| Formula | Space group | System | Functional | Remark | Result | measured |
|---|---|---|---|---|---|---|
| Ag2SiSe3 | Cmc21 | - | r2SCAN+rVV10 | - | V/N 24 A^3/atom | - |
| Bi3InTe6 | R3m | - | r2SCAN+rVV10 | - | crystallographic density Dx 7.35 g cm⁻³; formation energy with respect to competing phases 13 meV per atom; cohesive energy 2.83 eV per atom | - |
| orthorhombic UVC2 | Pnma | - | r2SCAN+rVV10 | - | V/N 12 A^3/atom | - |
| GeNbTe6 | C2/m | - | hybrid DFT (HSE06) | - | calculated energy band gap 0.0 eV | - |
| Zr5Ga3 | I4/mcm | - | DFT (r2SCAN) | - | magnetization M 0.3 μB/atom | - |
| rhombohedral Nd6OsO12 | R-3 | - | DFT (r2SCAN) | - | min ω_opt(Γ) 86 cm^-1 | - |
| tetragonal K3Zn2F7 | I4/mmm | - | hybrid DFT (HSE06) | - | calculated energy band gap 6.7 eV | - |
| K2SeO3 | P-3 | (01-12) surface | r2SCAN+rVV10 | - | γ_surf 0.4 J/m² | - |
| tetragonal GaGe2Sb | I-42d | Pd(i) defect | r2SCAN+rVV10 | - | binding energy of a single interstitial Pd atom -0.54 eV; V(host + one Pd atom) − V(host) 12.0 Å³; net spin moment change of the simulation cell after inserting one palladium atom 0.00 μB | - |
| orthorhombic rubidium metaarsenite | Pbcm | - | DFT (r2SCAN) | - | crystallographic density Dx 4.01 g cm⁻³; formation energy with respect to competing phases -38 meV per atom; cohesive energy 3.94 eV per atom | - |
| Pb2P2Se6 | P21/c | - | HSE06 with spin-orbit coupling where it matters, averaged at 300 K, over all directions | - | HSE06 mean hole effective mass mh* 1.85 m_e | - |
| rhombohedral Ba4Nb2WO12 | R3m | - | hybrid DFT (HSE06) | - | minimum vertical separation between the two lowest conduction bands near the CBM (HSE06, up to 5 eV) 0.12 eV | - |
| Pb3UO6 | Pnma | - | DFT (r2SCAN) | - | V/N 18 A^3/atom | volume 17.39 Å³/atom (diffraction) |
| tetragonal NiPd2 | I4/mmm | - | DFT (r2SCAN) | - | magnetization M 0.5 μB/atom | - |
| triclinic nickel niobate | P-1 | - | r2SCAN+U | - | bulk modulus B 97 GPa | - |
| tetragonal CuCd2GaTe4 | I-42m | - | a search for surface states (r2SCAN) | may differ on a face or cut of like energy | calculated extent of unoccupied surface states into the band gap 0.00 eV; calculated band gap narrowing due to occupied surface states 0.00 eV; calculated energy range of the band gap covered by surface states 0.00 eV | - |